Relaxed structures from a DFT study of Ni on Ga's site in GaSb (F-43m)

They can include metastable forms and reference structures, such as a clean host or a free molecule. Learned potentials proposed many of the starting structures, and made any amorphous part.

A periodic cell (Ga26NiSb27, net moment 1 μB), relaxed in r2SCAN+rVV10:
54
Lattice="9.157 0 -9.157 0 9.157 -9.157 9.157 9.157 0" pbc="T T T"
Ga 12.175 12.184 -18.282
Ga 15.285 15.304 -18.286
Sb 10.605 10.546 -16.854
Sb 16.89 16.875 -16.904
Sb 13.719 13.734 -16.793
Ga 12.193 9.206 -15.266
Ga 9.19 12.184 -15.289
Ga 15.255 12.226 -15.267
Ga 18.288 15.309 -15.289
Sb 13.719 10.694 -13.751
Sb 10.687 7.623 -13.739
Sb 7.627 10.684 -13.736
Sb 10.672 13.735 -13.749
Sb 16.784 13.739 -13.736
Sb 13.728 16.795 -13.74
Ga 6.098 6.121 -12.214
Ga 12.21 6.113 -12.194
Ga 9.159 9.157 -12.215
Ga 15.253 9.209 -12.232
Ga 12.202 12.227 -12.215
Ga 18.274 12.189 -12.184
Ga 9.184 15.302 -12.192
Sb 10.669 4.551 -10.68
Sb 7.628 7.63 -10.685
Sb 13.749 7.636 -10.691
Sb 4.567 10.683 -10.682
Sb 10.677 10.683 -10.683
Sb 13.734 13.742 -10.686
Sb 7.624 13.752 -10.687
Sb 16.836 10.531 -10.64
Sb 10.559 16.873 -10.586
Ni 9.147 0.06 -9.162
Ga 9.155 6.104 -9.161
Ga 6.096 9.159 -9.158
Ga 12.214 9.158 -9.164
Ga 9.153 12.229 -9.161
Ga 15.29 12.188 -9.198
Ga 12.171 15.311 -9.181
Sb 7.635 4.552 -7.644
Sb 4.56 7.634 -7.632
Sb 10.675 7.632 -7.637
Sb 7.626 10.685 -7.638
Sb 13.74 10.684 -7.641
Sb 10.681 13.747 -7.63
Ga 6.14 0.017 -6.139
Ga 3.054 3.068 -6.109
Ga 6.107 6.116 -6.121
Ga 12.205 6.114 -6.106
Ga 9.15 9.163 -6.105
Sb 4.576 4.582 -4.583
Sb 7.623 7.63 -4.578
Sb 10.674 10.687 -4.578
Ga 3.01 0.02 -3.019
Ga 6.103 3.074 -3.049

A periodic cell (Ga26NiSb27, charge +1), relaxed in HSE06 with forces of up to 0.11 eV/Å left:
54
Lattice="9.157 0 -9.157 0 9.157 -9.157 9.157 9.157 0" pbc="T T T"
Sb 16.853 16.955 -16.868
Sb 10.659 10.446 -16.806
Sb 13.74 13.735 -16.797
Ga 9.149 6.188 -15.287
Ga 9.195 12.152 -15.28
Sb 10.694 7.628 -13.714
Sb 7.64 10.686 -13.71
Sb 13.734 10.721 -13.735
Sb 10.674 13.735 -13.727
Sb 16.799 13.73 -13.737
Sb 13.736 16.755 -13.733
Ga 6.115 6.097 -12.197
Ga 9.161 9.152 -12.193
Ga 12.197 12.226 -12.196
Sb 10.674 4.515 -10.667
Sb 7.643 7.612 -10.672
Sb 13.709 7.622 -10.691
Sb 16.804 10.423 -10.671
Sb 4.605 10.683 -10.672
Sb 10.672 10.693 -10.676
Sb 13.734 13.73 -10.67
Sb 7.64 13.779 -10.677
Sb 10.602 16.956 -10.617
Ni 9.157 0.082 -9.155
Ga 9.159 6.072 -9.156
Ga 3.021 6.189 -9.153
Ga 6.125 9.152 -9.151
Ga 12.188 9.151 -9.164
Ga 15.289 12.147 -9.165
Ga 9.153 12.238 -9.16
Ga 15.288 6.183 -9.149
Ga 3.034 12.152 -9.125
Sb 7.649 4.515 -7.638
Sb 4.604 7.627 -7.62
Sb 10.673 7.612 -7.639
Sb 7.64 10.693 -7.638
Sb 13.704 10.678 -7.636
Sb 10.67 13.773 -7.639
Ga 6.092 0.062 -6.087
Ga 3.041 3.099 -6.114
Ga 6.119 6.077 -6.116
Ga 12.202 6.097 -6.111
Ga 3.106 9.156 -6.053
Ga 9.151 9.151 -6.121
Ga 6.117 12.226 -6.116
Sb 4.579 4.574 -4.577
Sb 7.62 7.622 -4.6
Sb 10.678 10.682 -4.607
Ga 3.069 0.063 -3.064
Ga 6.042 9.144 -3.114
Ga 6.12 3.095 -3.038
Ga 3.039 6.079 -3.041
Ga 9.173 6.182 -3.03
Ga 9.141 12.149 -3.025

A periodic cell (Ga26NiSb27, charge +1), relaxed in HSE06:
54
Lattice="9.157 0 -9.157 0 9.157 -9.157 9.157 9.157 0" pbc="T T T"
Ga 12.201 12.164 -18.267
Sb 10.678 10.524 -16.789
Sb 13.739 13.74 -16.79
Sb 16.838 16.888 -16.849
Ga 9.151 6.175 -15.276
Ga 9.211 12.164 -15.268
Sb 10.698 7.624 -13.711
Sb 7.648 10.687 -13.715
Sb 13.732 10.712 -13.736
Sb 10.68 13.742 -13.726
Sb 16.791 13.737 -13.74
Sb 13.736 16.771 -13.733
Ga 6.113 6.107 -12.199
Ga 9.163 9.151 -12.192
Ga 6.122 12.239 -12.193
Ga 12.198 12.227 -12.197
Sb 10.678 4.508 -10.668
Sb 7.647 7.609 -10.668
Sb 13.709 7.617 -10.694
Sb 16.777 10.519 -10.703
Sb 4.599 10.685 -10.664
Sb 10.673 10.697 -10.675
Sb 13.733 13.736 -10.678
Sb 7.634 13.776 -10.679
Sb 10.621 16.891 -10.635
Ni 9.152 0.091 -9.161
Ga 9.159 6.059 -9.156
Ga 3.032 6.176 -9.151
Ga 12.189 9.149 -9.167
Ga 6.125 9.151 -9.151
Ga 9.153 12.242 -9.16
Ga 15.276 12.167 -9.169
Ga 15.28 6.169 -9.145
Sb 7.65 4.508 -7.632
Sb 4.607 7.624 -7.615
Sb 10.67 7.608 -7.643
Sb 7.638 10.696 -7.638
Sb 13.711 10.676 -7.643
Sb 10.674 13.77 -7.635
Ga 6.107 0.056 -6.097
Ga 3.04 3.085 -6.117
Ga 6.121 6.066 -6.119
Ga 12.206 6.107 -6.108
Ga 9.148 9.149 -6.123
Ga 3.092 9.16 -6.067
Ga 6.114 12.227 -6.116
Sb 4.579 4.564 -4.577
Sb 7.618 7.619 -4.601
Sb 10.671 10.681 -4.603
Ga 3.058 0.059 -3.051
Ga 6.051 9.144 -3.103
Ga 3.036 6.067 -3.038
Ga 9.171 6.168 -3.037
Ga 9.134 12.169 -3.042

A periodic cell (Ga26NiSb27, charge -1), relaxed in HSE06 with forces of up to 0.10 eV/Å left:
54
Lattice="9.157 0 -9.157 0 9.157 -9.157 9.157 9.157 0" pbc="T T T"
Ga 12.166 12.191 -18.254
Ga 15.292 15.277 -18.289
Sb 10.559 10.566 -16.895
Sb 16.957 16.808 -16.932
Sb 13.729 13.742 -16.786
Ga 12.165 9.232 -15.301
Ga 9.214 12.199 -15.297
Ga 12.219 15.274 -15.255
Ga 18.302 15.27 -15.274
Ga 15.243 12.211 -15.249
Sb 10.697 7.634 -13.753
Sb 7.653 10.689 -13.751
Sb 13.732 10.661 -13.738
Sb 10.69 13.74 -13.741
Sb 16.774 13.745 -13.734
Sb 13.733 16.83 -13.737
Ga 6.093 6.123 -12.217
Ga 12.21 6.121 -12.199
Ga 9.167 9.149 -12.218
Ga 15.303 9.233 -12.172
Ga 6.1 12.198 -12.211
Ga 12.225 12.211 -12.225
Ga 18.257 12.21 -12.178
Ga 9.181 15.269 -12.19
Sb 10.686 4.564 -10.684
Sb 7.633 7.634 -10.679
Sb 13.765 7.635 -10.691
Sb 4.559 10.686 -10.659
Sb 10.692 10.684 -10.689
Sb 7.625 13.725 -10.689
Sb 13.736 13.746 -10.689
Sb 16.901 10.581 -10.586
Sb 10.521 16.809 -10.53
Ga 9.156 6.09 -9.157
Ga 12.222 9.147 -9.166
Ni 18.304 9.169 -9.165
Ga 9.159 12.208 -9.155
Ga 15.299 12.201 -9.214
Ga 12.183 15.279 -9.169
Ga 6.094 9.149 -9.145
Sb 13.757 10.687 -7.653
Sb 7.628 4.564 -7.628
Sb 4.556 7.636 -7.617
Sb 10.68 7.633 -7.635
Sb 7.625 10.684 -7.622
Sb 10.695 13.72 -7.618
Ga 6.189 0.008 -6.183
Ga 3.065 3.04 -6.092
Ga 6.111 6.121 -6.105
Ga 9.148 9.147 -6.092
Sb 4.582 4.583 -4.574
Sb 7.622 7.633 -4.552
Sb 10.66 10.69 -4.559
Ga 2.969 0.008 -2.971

A periodic cell (Ga26NiSb27, charge -2, net moment 1 μB), relaxed in HSE06 with forces of up to 0.12 eV/Å left:
54
Lattice="9.157 0 -9.157 0 9.157 -9.157 9.157 9.157 0" pbc="T T T"
Ga 12.172 12.175 -18.262
Ga 15.297 15.283 -18.248
Sb 10.59 10.595 -16.877
Sb 16.892 16.861 -16.883
Sb 13.724 13.73 -16.795
Ga 12.17 9.213 -15.299
Ga 9.208 12.177 -15.296
Ga 12.22 15.254 -15.25
Ga 18.257 15.281 -15.29
Ga 15.311 18.269 -15.308
Ga 15.244 12.212 -15.246
Sb 10.68 7.627 -13.759
Sb 7.628 10.69 -13.754
Sb 13.732 10.658 -13.739
Sb 10.676 13.73 -13.746
Sb 16.79 13.735 -13.729
Sb 13.733 16.812 -13.737
Ga 12.207 6.124 -12.199
Ga 9.159 9.155 -12.226
Ga 15.298 9.217 -12.173
Ga 6.113 12.206 -12.199
Ga 12.225 12.211 -12.226
Ga 18.263 12.185 -12.179
Ga 9.224 15.283 -12.175
Ga 15.249 15.258 -12.22
Ga 12.161 18.27 -12.16
Sb 10.688 4.566 -10.688
Sb 7.628 7.631 -10.685
Sb 13.767 7.628 -10.678
Sb 4.558 10.689 -10.685
Sb 10.689 10.685 -10.687
Sb 13.741 13.735 -10.678
Sb 7.631 13.757 -10.683
Sb 16.871 10.61 -10.603
Sb 10.585 16.863 -10.579
Ni 9.148 0.026 -9.163
Ga 9.158 6.088 -9.156
Ga 6.088 9.155 -9.155
Ga 12.229 9.153 -9.157
Ga 9.158 12.22 -9.154
Ga 15.294 12.182 -9.207
Ga 12.178 15.284 -9.212
Sb 7.625 4.566 -7.625
Sb 4.554 7.628 -7.632
Sb 10.685 7.631 -7.628
Sb 7.626 10.684 -7.624
Sb 13.756 10.69 -7.628
Sb 10.688 13.752 -7.625
Ga 6.113 6.123 -6.106
Ga 9.157 9.154 -6.083
Ga 12.209 12.206 -6.105
Sb 4.582 4.587 -4.574
Sb 10.686 10.692 -4.557
Sb 7.636 7.628 -4.547

A periodic cell (Ga26NiSb27, charge -3), relaxed in HSE06:
54
Lattice="9.157 0 -9.157 0 9.157 -9.157 9.157 9.157 0" pbc="T T T"
Ga 12.153 12.147 -18.244
Ga 15.311 15.318 -18.203
Sb 10.523 10.537 -16.951
Sb 16.898 16.943 -16.881
Sb 13.721 13.719 -16.803
Ga 12.145 9.246 -15.327
Ga 9.231 12.146 -15.319
Ga 12.214 15.232 -15.254
Ga 18.221 15.314 -15.298
Ga 15.293 18.251 -15.278
Ga 15.24 12.218 -15.229
Sb 10.679 7.642 -13.767
Sb 13.737 10.641 -13.733
Sb 7.622 10.705 -13.748
Sb 10.665 13.72 -13.746
Sb 16.814 13.72 -13.712
Sb 13.743 16.771 -13.728
Ga 12.208 6.154 -12.188
Ga 9.162 9.169 -12.225
Ga 6.136 12.246 -12.181
Ga 12.241 12.218 -12.231
Ga 15.271 15.232 -12.202
Ga 9.269 15.321 -12.153
Ga 12.197 18.25 -12.173
Ga 15.336 9.256 -12.131
Ga 18.257 12.15 -12.139
Sb 10.699 4.568 -10.685
Sb 7.637 7.637 -10.678
Sb 13.782 7.648 -10.664
Sb 4.571 10.707 -10.692
Sb 10.692 10.701 -10.68
Sb 13.759 13.72 -10.658
Sb 7.648 13.809 -10.664
Sb 10.595 16.943 -10.567
Sb 16.955 10.549 -10.51
Ga 6.092 9.169 -9.15
Ga 15.33 12.152 -9.209
Ga 12.179 15.313 -9.246
Ni 9.159 18.259 -9.155
Ga 9.165 6.085 -9.148
Ga 12.239 9.172 -9.146
Ga 9.165 12.247 -9.148
Sb 7.63 4.569 -7.613
Sb 4.552 7.642 -7.631
Sb 10.691 7.64 -7.621
Sb 7.635 10.7 -7.619
Sb 13.761 10.706 -7.604
Sb 10.686 13.803 -7.628
Ga 3.046 3.088 -6.107
Ga 6.129 6.153 -6.1
Ga 9.169 9.172 -6.07
Sb 4.589 4.618 -4.566
Sb 7.651 7.649 -4.526
Sb 10.71 10.705 -4.546

A periodic cell (Ga26NiSb27, net moment 1 μB), relaxed in HSE06:
54
Lattice="9.157 0 -9.157 0 9.157 -9.157 9.157 9.157 0" pbc="T T T"
Ga 12.191 12.195 -18.261
Ga 15.282 15.297 -18.296
Sb 16.872 16.835 -16.877
Sb 10.661 10.594 -16.801
Sb 13.737 13.747 -16.791
Ga 9.208 12.198 -15.272
Ga 15.256 12.225 -15.256
Ga 18.293 15.299 -15.281
Ga 12.216 9.189 -15.249
Sb 10.692 7.624 -13.737
Sb 7.647 10.688 -13.738
Sb 13.733 10.687 -13.733
Sb 10.68 13.748 -13.73
Sb 16.789 13.744 -13.735
Sb 13.733 16.807 -13.734
Ga 6.1 6.12 -12.209
Ga 12.197 6.097 -12.195
Ga 9.166 9.154 -12.209
Ga 15.253 9.191 -12.217
Ga 6.108 12.213 -12.201
Ga 12.212 12.226 -12.21
Ga 18.261 12.189 -12.186
Ga 9.174 15.295 -12.19
Sb 10.676 4.536 -10.677
Sb 7.638 7.627 -10.674
Sb 13.738 7.627 -10.693
Sb 16.818 10.573 -10.654
Sb 4.571 10.686 -10.663
Sb 10.684 10.688 -10.682
Sb 7.628 13.744 -10.684
Sb 13.734 13.744 -10.677
Sb 10.59 16.833 -10.599
Ga 3.026 6.142 -9.169
Ga 9.157 6.082 -9.153
Ga 12.212 9.153 -9.163
Ga 9.157 12.224 -9.154
Ga 15.284 12.187 -9.203
Ni 9.168 0.072 -9.146
Ga 6.102 9.154 -9.146
Sb 7.635 4.537 -7.633
Sb 4.572 7.626 -7.618
Sb 10.674 7.629 -7.635
Sb 7.628 10.689 -7.628
Sb 13.74 10.684 -7.643
Sb 10.684 13.742 -7.624
Ga 6.147 0.024 -6.141
Ga 3.051 3.059 -6.104
Ga 6.114 6.097 -6.114
Ga 12.212 6.119 -6.101
Ga 9.147 9.155 -6.099
Sb 4.579 4.573 -4.574
Sb 7.618 7.625 -4.574
Sb 10.667 10.686 -4.573
Ga 3.011 0.026 -3.009

A periodic cell (Ga26NiSb27, charge -1, net moment 2 μB), relaxed in HSE06:
54
Lattice="9.157 0 -9.157 0 9.157 -9.157 9.157 9.157 0" pbc="T T T"
Ga 12.2 12.177 -18.27
Ga 15.283 15.293 -18.281
Sb 16.864 16.857 -16.874
Sb 10.672 10.615 -16.795
Sb 13.735 13.744 -16.794
Ga 12.22 9.178 -15.251
Ga 9.202 12.178 -15.268
Ga 15.259 12.218 -15.258
Ga 12.216 15.262 -15.256
Ga 18.277 15.297 -15.286
Ga 15.294 18.3 -15.295
Sb 10.688 7.626 -13.741
Sb 7.629 10.684 -13.739
Sb 13.735 10.688 -13.734
Sb 10.678 13.744 -13.735
Sb 16.794 13.741 -13.733
Sb 13.736 16.806 -13.735
Ga 12.194 6.092 -12.195
Ga 9.161 9.152 -12.214
Ga 15.253 9.179 -12.216
Ga 6.112 12.214 -12.2
Ga 12.212 12.218 -12.21
Ga 18.269 12.171 -12.192
Ga 9.192 15.292 -12.188
Ga 15.257 15.261 -12.213
Ga 12.176 18.3 -12.176
Sb 10.676 4.538 -10.676
Sb 7.634 7.628 -10.68
Sb 13.738 7.626 -10.69
Sb 16.81 10.592 -10.662
Sb 4.575 10.683 -10.683
Sb 10.682 10.688 -10.682
Sb 13.738 13.741 -10.674
Sb 7.631 13.761 -10.684
Sb 10.598 16.856 -10.607
Ga 9.157 6.08 -9.156
Ga 6.101 9.152 -9.152
Ga 12.213 9.151 -9.159
Ga 9.157 12.225 -9.157
Ga 15.279 12.169 -9.198
Ga 12.183 15.296 -9.188
Ni 9.17 0.08 -9.146
Sb 7.637 4.538 -7.636
Sb 4.574 7.626 -7.625
Sb 10.679 7.627 -7.633
Sb 7.632 10.688 -7.631
Sb 13.737 10.684 -7.63
Sb 10.681 13.76 -7.63
Ga 6.119 6.093 -6.117
Ga 9.154 9.151 -6.099
Ga 12.202 12.216 -6.11
Sb 4.579 4.581 -4.578
Sb 7.624 7.627 -4.573
Sb 10.683 10.684 -4.575

A periodic cell (Ga26NiSb27, charge +1), relaxed in DD-RSH-CAM:
54
Lattice="9.157 0 -9.157 0 9.157 -9.157 9.157 9.157 0" pbc="T T T"
Ga 12.197 12.163 -18.278
Sb 10.703 10.558 -16.764
Sb 13.723 13.723 -16.804
Sb 16.806 16.869 -16.837
Ga 9.113 6.181 -15.287
Ga 9.229 12.169 -15.267
Ga 15.262 12.238 -15.269
Sb 10.687 7.619 -13.726
Sb 7.633 10.682 -13.727
Sb 13.734 10.701 -13.736
Sb 10.68 13.741 -13.723
Sb 16.792 13.739 -13.742
Sb 13.735 16.776 -13.733
Ga 15.205 9.153 -12.252
Ga 6.106 6.114 -12.201
Ga 12.172 6.071 -12.197
Ga 9.161 9.166 -12.206
Ga 12.209 12.237 -12.197
Ga 18.249 12.167 -12.198
Ga 6.135 12.252 -12.192
Sb 10.66 4.496 -10.674
Sb 7.644 7.612 -10.674
Sb 13.7 7.606 -10.699
Sb 16.769 10.547 -10.713
Sb 4.605 10.681 -10.682
Sb 10.678 10.687 -10.678
Sb 13.75 13.719 -10.663
Sb 7.644 13.786 -10.67
Sb 10.664 16.874 -10.633
Ni 9.155 0.099 -9.155
Ga 9.158 6.073 -9.155
Ga 3.051 6.164 -9.178
Ga 6.118 9.159 -9.15
Ga 12.195 9.159 -9.16
Ga 9.155 12.245 -9.157
Ga 15.282 12.155 -9.188
Ga 15.261 6.162 -9.133
Sb 7.657 4.494 -7.637
Sb 4.612 7.605 -7.612
Sb 10.67 7.611 -7.636
Sb 7.634 10.687 -7.633
Sb 13.71 10.678 -7.628
Sb 10.669 13.784 -7.644
Ga 6.098 0.027 -6.104
Ga 3.025 3.096 -6.121
Ga 6.143 6.067 -6.118
Ga 12.208 6.114 -6.107
Ga 3.105 9.156 -6.067
Ga 9.152 9.165 -6.106
Sb 4.578 4.564 -4.577
Sb 7.626 7.616 -4.588
Sb 10.683 10.68 -4.588
Ga 3.061 0.031 -3.049
Ga 9.203 6.181 -3.024

A periodic cell (Ga26NiSb27, charge +1, net moment 2 μB), relaxed in DD-RSH-CAM:
54
Lattice="9.157 0 -9.157 0 9.157 -9.157 9.157 9.157 0" pbc="T T T"
Ga 12.21 12.19 -18.278
Sb 13.727 13.732 -16.794
Sb 16.803 16.827 -16.827
Sb 10.732 10.624 -16.745
Ga 9.215 12.191 -15.253
Ga 15.262 12.239 -15.267
Ga 18.27 15.314 -15.281
Sb 10.683 7.602 -13.728
Sb 7.631 10.68 -13.73
Sb 13.732 10.696 -13.737
Sb 10.683 13.736 -13.727
Sb 16.79 13.736 -13.74
Sb 13.736 16.782 -13.733
Ga 6.105 6.117 -12.207
Ga 12.182 6.074 -12.197
Ga 9.161 9.165 -12.209
Ga 12.21 12.239 -12.199
Ga 18.256 12.188 -12.212
Ga 9.202 15.314 -12.189
Sb 10.668 4.505 -10.682
Sb 7.644 7.608 -10.674
Sb 13.71 7.601 -10.692
Sb 16.742 10.612 -10.724
Sb 4.592 10.677 -10.683
Sb 10.673 10.689 -10.678
Sb 13.744 13.731 -10.671
Sb 7.634 13.77 -10.683
Sb 10.666 16.828 -10.643
Ni 9.158 0.117 -9.153
Ga 3.049 6.146 -9.182
Ga 9.158 6.071 -9.156
Ga 6.115 9.164 -9.151
Ga 12.2 9.164 -9.161
Ga 15.266 12.184 -9.193
Ga 9.156 12.255 -9.156
Ga 15.262 6.145 -9.128
Sb 7.645 4.503 -7.634
Sb 4.604 7.599 -7.622
Sb 10.67 7.609 -7.638
Sb 7.639 10.689 -7.633
Sb 13.723 10.675 -7.629
Sb 10.68 13.768 -7.628
Ga 6.11 0.013 -6.111
Ga 3.037 3.085 -6.116
Ga 6.134 6.073 -6.117
Ga 12.21 6.119 -6.102
Ga 3.097 9.147 -6.069
Ga 9.153 9.166 -6.102
Sb 4.579 4.562 -4.577
Sb 7.629 7.603 -4.585
Sb 10.683 10.68 -4.582
Ga 6.058 9.15 -3.091
Ga 3.048 0.015 -3.043
Ga 6.124 3.084 -3.039

A periodic cell (Ga26NiSb27, charge -1), relaxed in DD-RSH-CAM:
54
Lattice="9.157 0 -9.157 0 9.157 -9.157 9.157 9.157 0" pbc="T T T"
Ga 12.199 12.193 -18.26
Ga 15.306 15.286 -18.278
Sb 10.664 10.639 -16.799
Sb 13.751 13.752 -16.796
Sb 16.877 16.824 -16.823
Ga 12.202 9.191 -15.256
Ga 9.193 12.198 -15.282
Ga 15.259 12.216 -15.256
Ga 12.224 15.266 -15.255
Ga 18.29 15.262 -15.258
Ga 15.303 18.286 -15.3
Sb 7.637 10.692 -13.755
Sb 10.697 7.62 -13.743
Sb 13.734 10.685 -13.736
Sb 10.681 13.736 -13.748
Sb 16.787 13.738 -13.721
Sb 13.733 16.82 -13.736
Ga 12.215 6.107 -12.186
Ga 9.162 9.151 -12.225
Ga 15.268 9.192 -12.214
Ga 6.105 12.193 -12.205
Ga 12.213 12.217 -12.214
Ga 18.275 12.196 -12.184
Ga 9.18 15.257 -12.214
Ga 15.245 15.269 -12.214
Ga 12.168 18.287 -12.169
Sb 10.689 4.557 -10.676
Sb 7.633 7.634 -10.684
Sb 13.769 7.635 -10.681
Sb 16.81 10.629 -10.668
Sb 4.556 10.687 -10.675
Sb 10.687 10.682 -10.687
Sb 7.631 13.74 -10.691
Sb 13.717 13.756 -10.673
Sb 10.589 16.823 -10.655
Ni 9.162 0.037 -9.155
Ga 9.157 6.088 -9.156
Ga 6.091 9.151 -9.152
Ga 12.225 9.151 -9.159
Ga 9.16 12.212 -9.154
Ga 15.273 12.192 -9.21
Ga 12.162 15.29 -9.185
Sb 7.623 4.557 -7.638
Sb 4.547 7.633 -7.63
Sb 10.681 7.634 -7.63
Sb 7.629 10.682 -7.627
Sb 13.759 10.687 -7.637
Sb 10.685 13.741 -7.616
Ga 6.103 6.107 -6.122
Ga 9.155 9.153 -6.087
Ga 12.214 12.193 -6.103
Sb 4.58 4.582 -4.576
Sb 7.619 7.623 -4.57
Sb 10.678 10.694 -4.556

A periodic cell (Ga26NiSb27, charge -2, net moment 1 μB), relaxed in DD-RSH-CAM:
54
Lattice="9.157 0 -9.157 0 9.157 -9.157 9.157 9.157 0" pbc="T T T"
Ga 12.175 12.176 -18.263
Ga 15.293 15.281 -18.243
Sb 10.602 10.604 -16.869
Sb 13.722 13.728 -16.794
Sb 16.856 16.858 -16.85
Ga 12.173 9.21 -15.296
Ga 9.208 12.177 -15.295
Ga 12.219 15.255 -15.251
Ga 18.252 15.279 -15.288
Ga 15.295 18.27 -15.292
Ga 15.246 12.212 -15.248
Sb 10.679 7.625 -13.76
Sb 7.626 10.692 -13.753
Sb 13.732 10.659 -13.739
Sb 10.677 13.728 -13.747
Sb 16.789 13.733 -13.728
Sb 13.733 16.805 -13.737
Ga 12.208 6.124 -12.2
Ga 9.158 9.155 -12.227
Ga 15.295 9.214 -12.177
Ga 6.114 12.207 -12.198
Ga 12.223 12.211 -12.224
Ga 18.264 12.186 -12.181
Ga 9.23 15.281 -12.177
Ga 15.25 15.259 -12.219
Ga 12.177 18.27 -12.176
Sb 10.69 4.566 -10.689
Sb 7.629 7.632 -10.684
Sb 13.768 7.626 -10.677
Sb 4.559 10.691 -10.687
Sb 10.687 10.684 -10.685
Sb 13.742 13.733 -10.68
Sb 7.63 13.76 -10.684
Sb 16.858 10.623 -10.612
Sb 10.621 16.86 -10.611
Ni 9.147 0.024 -9.163
Ga 9.158 6.087 -9.156
Ga 6.086 9.155 -9.155
Ga 12.231 9.153 -9.157
Ga 9.158 12.222 -9.154
Ga 15.29 12.185 -9.205
Ga 12.183 15.28 -9.217
Sb 7.624 4.566 -7.623
Sb 4.553 7.626 -7.633
Sb 10.684 7.632 -7.629
Sb 7.628 10.683 -7.625
Sb 13.755 10.691 -7.626
Sb 10.689 13.755 -7.624
Ga 6.113 6.123 -6.105
Ga 9.158 9.154 -6.082
Ga 12.209 12.207 -6.106
Sb 4.582 4.587 -4.574
Sb 10.688 10.693 -4.558
Sb 7.637 7.625 -4.546

A periodic cell (Ga26NiSb27, charge -3), relaxed in DD-RSH-CAM:
54
Lattice="9.157 0 -9.157 0 9.157 -9.157 9.157 9.157 0" pbc="T T T"
Ga 12.149 12.144 -18.242
Ga 15.312 15.321 -18.196
Sb 10.514 10.526 -16.962
Sb 16.897 16.956 -16.878
Sb 13.719 13.717 -16.805
Ga 12.141 9.249 -15.33
Ga 9.238 12.143 -15.321
Ga 12.21 15.23 -15.259
Ga 18.215 15.314 -15.3
Ga 15.284 18.255 -15.269
Ga 15.235 12.219 -15.227
Sb 10.677 7.639 -13.774
Sb 7.622 10.708 -13.752
Sb 13.737 10.634 -13.731
Sb 10.664 13.72 -13.747
Sb 16.814 13.716 -13.71
Sb 13.744 16.754 -13.728
Ga 12.209 6.159 -12.188
Ga 9.161 9.17 -12.229
Ga 12.242 12.22 -12.235
Ga 6.139 12.251 -12.178
Ga 15.274 15.23 -12.199
Ga 12.206 18.254 -12.182
Ga 15.338 9.258 -12.129
Ga 18.256 12.148 -12.136
Ga 9.275 15.324 -12.15
Sb 10.701 4.563 -10.687
Sb 7.638 7.636 -10.675
Sb 13.79 7.647 -10.661
Sb 4.568 10.708 -10.691
Sb 10.693 10.702 -10.683
Sb 13.763 13.716 -10.658
Sb 7.649 13.818 -10.663
Sb 10.599 16.955 -10.568
Sb 16.964 10.536 -10.501
Ga 12.177 15.313 -9.252
Ga 15.332 12.151 -9.209
Ni 9.158 18.247 -9.156
Ga 9.163 6.081 -9.149
Ga 6.088 9.171 -9.149
Ga 12.239 9.175 -9.147
Ga 9.166 12.251 -9.149
Sb 7.629 4.561 -7.607
Sb 4.544 7.639 -7.632
Sb 10.689 7.639 -7.624
Sb 7.634 10.703 -7.618
Sb 13.764 10.709 -7.603
Sb 10.686 13.81 -7.628
Ga 3.043 3.092 -6.109
Ga 6.128 6.158 -6.099
Ga 9.168 9.176 -6.071
Sb 4.59 4.617 -4.566
Sb 7.654 7.648 -4.519
Sb 10.71 10.706 -4.542

A periodic cell (Ga26NiSb27, net moment 1 μB), relaxed in DD-RSH-CAM:
54
Lattice="9.157 0 -9.157 0 9.157 -9.157 9.157 9.157 0" pbc="T T T"
Ga 12.203 12.205 -18.268
Ga 15.277 15.29 -18.29
Sb 10.706 10.658 -16.759
Sb 13.742 13.745 -16.795
Sb 16.821 16.812 -16.825
Ga 6.129 9.155 -15.282
Ga 9.201 12.208 -15.262
Ga 15.257 12.223 -15.257
Ga 18.287 15.291 -15.278
Ga 12.223 9.172 -15.244
Sb 10.688 7.622 -13.739
Sb 7.641 10.686 -13.744
Sb 13.733 10.68 -13.735
Sb 10.675 13.746 -13.725
Sb 16.794 13.743 -13.741
Sb 13.734 16.798 -13.733
Ga 6.101 6.112 -12.209
Ga 12.195 6.098 -12.194
Ga 3.028 9.155 -12.183
Ga 9.163 9.159 -12.212
Ga 15.245 9.175 -12.223
Ga 6.111 12.21 -12.2
Ga 12.211 12.223 -12.21
Ga 18.265 12.2 -12.198
Ga 9.18 15.291 -12.191
Sb 10.676 4.539 -10.678
Sb 7.637 7.627 -10.675
Sb 13.738 7.623 -10.689
Sb 16.77 10.64 -10.698
Sb 4.566 10.686 -10.67
Sb 10.684 10.686 -10.682
Sb 7.63 13.747 -10.682
Sb 13.728 13.742 -10.672
Sb 10.645 16.811 -10.646
Ga 9.157 6.084 -9.154
Ga 12.215 9.158 -9.16
Ga 9.158 12.224 -9.154
Ga 15.271 12.199 -9.2
Ga 12.19 15.29 -9.178
Ni 9.165 0.086 -9.147
Ga 6.098 9.158 -9.148
Sb 7.634 4.54 -7.632
Sb 4.572 7.622 -7.622
Sb 10.675 7.628 -7.634
Sb 7.628 10.687 -7.627
Sb 13.746 10.685 -7.637
Sb 10.684 13.745 -7.625
Ga 3.048 3.054 -6.104
Ga 6.117 6.099 -6.114
Ga 12.211 6.113 -6.101
Ga 9.15 9.16 -6.096
Sb 4.579 4.574 -4.574
Sb 7.623 7.624 -4.572
Sb 10.672 10.685 -4.565
